Calculations on Hf3TiTa4Si4 [No. 38] (under uniaxial strain of -3% in the [010] direction) with DFT-PBEsol yield a volume of 16.8 Å³ per atom.
With DFT-r2SCAN, we obtain for TiV3C3 [No. 160] (ε_biax = +3% in the (0001) plane) a density of states within about 0.2 eV of the Fermi level of 0.655 states/eV per atom, an energy relative to the unstrained cell of 22.48 meV/atom and a mean in-plane stress, positive in tension of 11.64 GPa.
Calculations on Sr2Pt6Si [No. 12] with SCAN+rVV10 yield a density of states within about 0.2 eV of the Fermi level of 0.332 states/eV per atom.
With r2SCAN+D3(BJ), we obtain for HfSn4Se10 [No. 164] (ε_biax = +1% in the (0001) plane) an electron effective mass of 0.47 electron masses.
Calculations on Cd4ZnS5 [No. 160] (ε_biax = +0.8% in the (0001) plane) with DFT-PBEsol yield an electron effective mass of 0.12 electron masses.
Calculations on InGa2AlP2N2 [P2] (+2% uniaxial strain along [010]) with LAK yield a density of states within about 0.2 eV of the Fermi level of 0.040 states/eV per atom.
Calculations on HgGa4As4Se [R3m] (+3.6% uniaxial strain along [1-100], other dimensions held) with DFT-r2SCAN yield a calculated band gap of 0.22 eV.
With DFT-HSE06, we obtain for Mn2Al2Si [No. 164] a density of states within about 0.2 eV of the Fermi level of 0.344 states/eV per atom, a spin polarisation near the Fermi level of -31.25 % and a largest spin moment on one atom of 3.646 μB.
Calculations on a sheet of Sn2GeSe6 (+1% biaxial strain in its plane) with r2SCAN+SOC yield an ionization energy of 6.26 eV.
Calculations on Cr5Fe [No. 65] with DFT (LDA) yield a magnetic moment of 0.35 μB per atom.
Calculations on inverse Heusler Fe2CoGe (ε_biax = +1% in the (110) plane) with PBEsol+DMFT yield a largest lasting moment of a d shell in the paramagnet of 2.462 μB and a largest instantaneous moment of a d shell of 2.686 μB.
Calculations on MoCo7 [P-6m2] with HSEsol yield a magnetic moment of 1.40 μB per atom.
With LDA+SOC, we obtain for CdMoF6 [R-3] a largest spin moment on one atom of 1.650 μB and a largest orbital moment on one atom, in size of 0.297 μB.
Calculations on Ru6Ag6CuNi3 [No. 42] (+4.5% shear deformation between [001] and [100]) with DFT-PBEsol yield a density of states within about 0.4 eV of the Fermi level of 1.042 states/eV per atom, an energy relative to the unstrained cell of 4.929 meV/atom and a shear stress of 2.480 GPa.
Calculations on Pb2Hf2ZrO8 [No. 12] (15 GPa) with DFT-r2SCAN yield an onset of strong absorption (10 per μm) of 4.191 eV, a reflectance at 589 nm of 15.28 %, a refractive index at 589 nm of 2.284, an extinction coefficient at 589 nm of 0.000, a refractive index at 193 nm of 2.705 and an extinction coefficient at 193 nm of 1.162.
Calculations on CsLuCl2Br2 [R3m] with AM05 yield a hole mass (harmonic mean over directions) of 1.787 m_e.
Calculations on Ba2HgMoO6 [I4/m] with DFT-HSE06 yield a formation energy of -2.12 eV per atom.
With WC, we obtain for Sn3CuAu2 [No. 167] a calculated band gap of 0.00 eV.
With AK13, we obtain for CsKInBi [No. 160] (1 GPa) a hole mass (harmonic mean over directions) of 1.073 m_e.
With rev-vdW-DF2, we obtain for HfSn2ZrSe8 [No. 156] an electron effective mass of 0.41 electron masses.
Calculations on Ti4Ir2Co4NiPtAl4 [I-42m] with CHGNet 0.3.0 (machine-learned potential) yield a volume of 13.5 Å³ per atom.
Calculations on BaSrZn2Sn2 [No. 164] with MACE-MPA-0 (machine-learned potential) yield a volume of 30.1 Å³ per atom.
With DFT-PBEsol, we obtain for MnP-type MoAs (+4.5% shear deformation between [001] and [010]) a density of states within about 0.2 eV of the Fermi level of 0.588 states/eV per atom, an energy relative to the unstrained cell of 7.176 meV/atom and a shear stress of 3.006 GPa.
With DFT-PBEsol, we obtain for Ca4Ir4Si3Ge [R3] a volume of 21.1 Å³ per atom.
Calculations on MoN [No. 194] (+4.5% shear deformation between [0001] and [11-20]) with DFT-r2SCAN yield a density of states within about 0.2 eV of the Fermi level of 0.368 states/eV per atom, an energy relative to the unstrained cell of 14.61 meV/atom and a shear stress of 10.37 GPa.
Calculations on alpha-quartz SiO2 [P3221] (+4.5% shear strain between [0001] and [11-20]) with DD-r2SCANH yield a calculated smallest direct gap of 10.57 eV. As measured, unstrained SiO2 (P42/mnm) has an optical gap of 8.75 eV (single crystal, 290 K, optical absorption threshold).
With PBEsol+D3(BJ), we obtain for C5H4N2Se2 [P21/m] (remark: doubtful: it includes the strain energy of another functional's geometry) a formation energy of 0.13 eV per atom.
With DFT-r2SCAN, we obtain for V3Se [No. 121] (under uniaxial strain of +1.5% in the [001] direction) a lattice constant a of 9.546 Å, a lattice constant c of 4.808 Å, a density of 7.028 g/cm³, a mean distance to the nearest neighbour of 2.435 Å, a shortest distance from Se to its first shell of neighbours of 2.464 Å and a longest distance from Se to its first shell of neighbours of 2.481 Å.
Calculations on C4H5NO4Se [P-1] with DD-RSH-CAM yield a calculated smallest direct gap of 6.114 eV.
Calculations on BaCa2MgSnSiO8 [No. 143] with DFT-PBEsol yield a volume of 13.3 Å³ per atom.
Calculations on C10H10F6ClN2P [C2/m] (+3% shear strain between [100] and [010]) with r2SCAN+rVV10 yield an energy relative to the unstrained cell of 0.045 meV/atom and a shear stress of 0.045 GPa.
With PET-OMat-S (machine-learned potential), we obtain for La5TiSe4 [I4/m] an elastic constant C44 of 11.83 GPa, a Poisson's ratio (Hill average) of 0.338, a longitudinal speed of sound in a polycrystal of 3.662 km/s, a transverse speed of sound in a polycrystal of 1.811 km/s and an elastic Debye temperature of 196.7 K.